* CaCuSb (space group P63/mmc), (11-20)-oriented surface, 4.4 Å thick film: DFT (r2SCAN) average nearest-neighbour interatomic distance 2.635 Å, vertical distance between the film's topmost and bottommost nuclei 2.516 Å, shortest interatomic contact 2.518 Å
* BaPt3As (space group Cmcm), (1 0 0)-oriented surface, 12.7 Å thick film: r2SCAN+SOC electronic density of states near the Fermi level (within about 0.2 eV) 0.337 states/eV per atom
* RuPdGaAl (space group Pmmm), neutral Ru-on-Al antisite, 32-atom host supercell, chemical potentials taken from the elemental phases: r2SCAN+rVV10 E_f 3.33 eV
* Pb2CdSe3 (space group P-3m1), neutral native Cd interstitial, 24-atom host supercell, chemical potentials taken from the elemental phases: DFT (LDA) (remark: doubtful: it includes the strain energy of another functional's geometry) E_f 1.38 eV
* Sc2Ru3Al (space group Cmmm), (100) surface, 4.3 Å film: r2SCAN+SOC electronic density of states near the Fermi level (within about 0.2 eV) 1.234 states/eV per atom
* B27 TiSi, Mg substitutional on Si, x_Mg = 6.25%: DFT (r2SCAN) electronic density of states near the Fermi level (within about 0.4 eV) 0.446 states/eV per atom
* Sn2S3Se, I substitutional on Se in a sheet, 1-in-6 replacement: r2SCAN+D3(BJ)-ATM (remark: doubtful) electron work function 5.02 eV
* L12 Mn3Pt, Sn substitutional on Pt, x_Sn = 12.5%: DFT (PBEsol) (remark: doubtful) electronic density of states near the Fermi level (within about 0.4 eV) 0.809 states/eV per atom, DOS spin polarization near EF 15.99 %, total spin moment ms of the cell 3.147 μ_B, highest spin magnetic moment among all atomic sites 2.619 μ_B
* Ti4Cu3Al (space group P4mm), Nb substitutional on Ti (site 2 of 4), 1-in-16 replacement: hybrid DFT (HSE06) electronic density of states near the Fermi level (within about 0.4 eV) 0.353 states/eV per atom
* InAlS2 (space group I4/mcm), (100) surface, 11.7 Å film: hybrid DFT (HSE06) calculated band gap 0.37 eV
* SnGe8C (space group Cm): hybrid DFT (HSE06) enthalpy of formation 0.27 eV/atom
* BaRhBiO6 (space group P312), (11-20)-oriented surface, 8.1 Å thick film: DFT (PBEsol) surface energy 0.64 J/m²
* MgCd2Hg2Te5 (space group R3m), (11-20)-oriented surface, 9.2 Å thick film: DFT (PBEsol) surface energy 0.24 J/m²
* CsKS (space group P4/nmm), (100) surface, 10.1 Å film: DFT (PBEsol) surface energy 0.23 J/m²
* Ta2NbW3 (space group Cmmm): DFT (PBEsol) elastic Debye temperature θD 287.4 K
* W6Mo (space group I4/mmm), (1 0 0)-oriented surface, 7.9 Å thick film: DFT (r2SCAN) (remark: doubtful: the cells may differ in a second way, such as a distortion that only some of them made, so their differences needn't come from the stated change) electronic density of states near the Fermi level (within about 0.2 eV) 1.002 states/eV per atom
* Pb4Sn4S4Te3Se (space group Cm): N12 (remark: doubtful: the cells may differ in a second way, such as a distortion that only some of them made, so their differences needn't come from the stated change) volume per atom 28.8 A^3/atom
* Cd2Zn5S7 (space group R3m), neutral vacant Zn site (site 1 of 5), 42-atom host supercell, chemical potentials taken from the elemental phases: optPBE-vdW (remark: doubtful: it includes the strain energy of another functional's geometry) E_f 3.75 eV
* Zr2CS MAX phase, (11-20)-oriented surface, 8.5 Å thick film: PET-MAD-S 1.6 (machine-learned potential) surface energy 2.30 J/m²
* Ag2ZnSnS3Te (space group P1), P substituting for S (site 2 of 2), 1 in 15: DFT (PBEsol) substitution energy E_sub 1.26 eV
* YHf2Rh3 (space group P4/mmm), neutral Rh-on-Hf antisite, supercell size: 24 atoms: HISS electronic density of states near the Fermi level (within about 0.4 eV) 0.471 states/eV per atom
* L12 SnNi3: OFR2 volume per atom 12.4 A^3/atom [expt.: volume 13.03 Å³/atom (diffraction)]
* Sc2C (space group R-3m), (10-11) surface, 14.1 Å film: DFT (PBEsol) calculated band gap 0.00 eV
* stannite Cu2HgGeS4, (1 0 0)-oriented surface, 8.2 Å thick film: hybrid DFT (HSE06) electron work function 6.18 eV